Ag2Zn5Al (space group Pbam); LAK; calculated E_gap: 0.00 eV
4H-germanium, shear strain of +4.5% between the [0001] and [11-20] directions; MACE-MPA-0 (machine-learned potential) (remark: without LO-TO splitting); highest phonon wavenumber at q = 0 (without LO–TO splitting): 275 cm^-1 [observed: Ge (Fd-3m): highest zone-centre phonon = 300 cm⁻¹ (at room temperature, by Raman spectroscopy, on intrinsic Ge)]
C20H10N2 (space group P-1), 4 GPa; HSE06+D3 (remark: doubtful: the cell isn't fully relaxed); calculated E_gap: 1.26 eV
C6H6ClN (chloroaniline) (space group P21/m); rVV10; electron effective mass: 3.72 m₀
La1 Ni2 O6 Ta1 (space group R3); GGA-PBEsol; electron effective mass: 2.64 m₀
ReWSe4 (space group P-3m1), at 6 GPa; rev-vdW-DF2; volume strain ε_V: -8.998 %
Ag1 Cu1 Hg1 S4 Zr1 (space group I-4); PET-OMAD-S (machine-learned potential); formation energy: -0.62 eV/atom
Mo4 Ru1 Ti5 (space group P4/mmm); SOGGA; cell volume per atom: 14.9 Å^3/atom
Ba2Ca2SbBiS (space group I4mm); LDA (remark: doubtful: it includes the strain energy of another functional's geometry); formation energy: -1.41 eV/atom
Co3 Pd5 (space group P4/mmm); GGA-PBEsol; bulk modulus B_0: 209 GPa
C4H10Br2CuN10 (space group P-1); PBEsol+D3(BJ); magnetic moment per atom: 0.04 μ_B/atom
MnNiSi (space group P63/mmc), at 6 GPa; r²SCAN; magnetic moment per atom: 1.06 μ_B/atom [observed: MnNiSi (Pnma) at ambient pressure: saturation moment per atom = 0.773 μB (300 K, at 20 kOe)]
rock-salt CaO (space group Fm-3m), +1.2% uniaxial strain along [110]; HSE06+BSE; E_b (lowest direct exciton): 0.476 eV; optical gap (lowest bright exciton): 5.161 eV; refractive index at 589 nm including excitonic effects: 2.018 [observed: unstrained CaO (lime, Fm-3m): refractive index = 1.84 (average index)]
Co7 Ge3 Si1 (space group P-6m2); GGA-PBEsol; electronic DOS in a window of about ±0.4 eV centered on the Fermi energy: 1.160 states/eV per atom; spin polarization near the Fermi level: -24.46 %; largest atomic spin magnetic moment: 0.931 μB
Al3 P3 S3 Tl2 (space group Pmm2); N12; directional harmonic mean hole mass ⟨1/m_h*⟩⁻¹: 1.017 m₀
Ir3 Ni4 W1 (space group I4/mmm), at the lattice parameters of WCo3Ni4; r²SCAN; electronic DOS in a window of about ±0.2 eV centered on the Fermi energy: 0.789 states/eV per atom
cyclohexasulfur (sulfur), 0.5 GPa; r²SCAN; electron effective mass: 1.13 m₀
C2H7N3S2 (space group P-1), at 1 GPa; SOGGA; electron effective mass: 1.48 m₀
CoRhNi10 (space group I4/mmm), +1.5% shear strain between [001] and [110]; r²SCAN; average nearest-neighbour interatomic distance: 2.454 Å; minimum distance from Co to its nearest neighbors: 2.484 Å; longest Co bond length in the first coordination shell: 2.559 Å
Hf4CAs (space group I41md); LDA; calculated E_gap: 0.00 eV
Ag2 Cl4 Mn1 (space group I-4); HSE; cell volume per atom: 29.2 Å^3/atom
oxide argyrodite Li6PO5Br, biaxially strained by +1.5% in the (001) plane, cell otherwise fixed; r²SCAN; electron effective mass: 0.56 m₀
PbCd4S5 (space group Imm2); mBJ; calculated smallest direct gap: 2.841 eV
Ta7 V1 (space group Pmmm), +0.8% (100) biaxial strain; r²SCAN; cell volume per atom: 17.7 Å^3/atom
Ga2 S1 Te1 (space group P4/mmm); GGA-PBEsol; cell volume per atom: 21.2 Å^3/atom
SiO2 (silica) (space group C2/m); MACE-MPA-0 (machine-learned potential); cell volume per atom: 8.5 Å^3/atom [observed: SiO2 (P3221): volume = 12.56 Å³/atom (diffraction)]
rhombohedral boron nitride; rVV10; cell volume per atom: 9.0 Å^3/atom [observed: BN (F-43m): volume = 5.91 Å³/atom (diffraction)]
Bi1 O5 Sr2 Tl1 (space group Immm); SevenNet-l3i5 (machine-learned potential); formation energy: -1.73 eV/atom
Er1 Rb1 S2 (space group R-3m), uniaxially strained by -2% along [1-100]; HSE; magnetic moment per atom: 0.75 μ_B/atom
Ir1 Ti4 Zr1 (space group C2/m), +2.25% (001) biaxial strain; HSE; calculated E_gap: 0.00 eV
As1 N9 (space group R-3); r2SCAN+D3(BJ); calculated smallest direct gap: 3.664 eV
Ag1 Au2 Cu2 Sn2 (space group C2/m); LDA (remark: doubtful); electronic DOS in a window of about ±0.2 eV centered on the Fermi energy: 0.312 states/eV per atom